Simulation summary

MgFeCl6 (R-3), (10-10)-layered antiferromagnetic order
functional: hybrid DFT (HSE06)
magnetic moment: 0.00 μB/atom

VCoGe2 (P4/nmm), +1% equibiaxial strain in (001)
functional: DFT (PBEsol)
calculated band gap: 0.00 eV

C8H20Cl4Se2Sn (P21/c)
functional: rVV10
electron effective mass: 1.53 m_e

C4H4N8O2 (P21/c)
functional: r2SCAN+D3(BJ)
volume: 9.8 Å³/atom
observed: volume = 10.03 Å³/atom (153 K, diffraction)

In5AlSb3As3 (P3m1)
functional: DFT (r2SCAN)
lowest optical phonon at the zone centre (negative if imaginary): 26.35 cm⁻¹

TiTaAl (P63/mmc)
functional: DFT (PBEsol)
elastic constant C33: 344.1 GPa
elastic constant C44: 73.84 GPa
Poisson's ratio (Hill average): 0.257
longitudinal speed of sound in a polycrystal: 5.652 km/s
transverse speed of sound in a polycrystal: 3.230 km/s
elastic Debye temperature: 421.9 K

Rh4Ni5 (I4/mmm)
functional: PET-OMat-S (machine-learned potential)
volume: 12.4 Å³/atom

ScFeGe (I4/mmm), spin polarization neglected
functional: SOGGA11
density of states within about 0.4 eV of the Fermi level: 0.762 states/eV per atom
energy relative to the ferromagnetic start: 2.20 meV per Fe atom

CuIn3P2Te2 (P-4m2)
functional: PET-MAD-S 1.6+D3(BJ) (machine-learned potential)
shear modulus (Hill average): 24.29 GPa
Young's modulus (Hill average): 63.91 GPa
elastic constant C11: 95.82 GPa
elastic constant C12: 28.86 GPa
elastic constant C13: 48.25 GPa
elastic constant C33: 78.18 GPa

ScBiSe3 (P21/m)
functional: SevenNet-l3i5 (machine-learned potential)
remark: without LO-TO splitting
highest zone-center phonon: 254 cm-1

cubic strontium zirconium trioxide
functional: DFT (PBEsol)
calculated band gap: 3.28 eV

LiAg2SbSe4 (I-4)
functional: PET-MAD-S 1.6 (machine-learned potential)
formation energy: -0.40 eV/atom

Sn4Ge2S3Te3 (P2/m), pressurized to 6 GPa
functional: DFT (r2SCAN)
volume: 24.6 Å³/atom

MgTi3Ru4 (R-3m)
functional: PET-OMat-S (machine-learned potential)
volume: 14.7 Å³/atom

Ti3Fe4Ga (P4/mmm), +4.5% biaxial (001) strain at constant perpendicular cell length
functional: DFT (r2SCAN)
remark: doubtful
density of states within about 0.2 eV of the Fermi level: 0.579 states/eV per atom

SbGaO3 (Pnma)
functional: DFT (r2SCAN)
onset of strong absorption (10 per μm): 3.078 eV
reflectance at 589 nm: 20.77 %
refractive index at 589 nm: 2.675
extinction coefficient at 589 nm: 0.000
refractive index at 193 nm: 2.356
extinction coefficient at 193 nm: 1.649